Task: estimate the LAK result for ordered GaP0.4As0.6 (space group No. 44).
Answer: calculated band gap 1.94 eV
In experiments on GaP0.4As0.6 (alloy, F-43m), the band gap is 1.91 eV (300 K).

Q: What does PBEsol+D3(BJ) give for ordered In0.6Al0.4As0.8P0.2 (space group No. 1)?
A: The electron effective mass is 0.05 electron masses.

Task: estimate the PBE result for a Se-on-Sb substitution (site 2 of 6) in Ga7AsSb6 (space group No. 160) (16.7% Se doping).
Answer: density of states within about 0.4 eV of the Fermi level 0.158 states/eV per atom

Task: estimate the LDA result for a (100)-oriented orthorhombic TaNi3 surface (film 8.5 angstroms in thickness).
Answer: work function 4.88 eV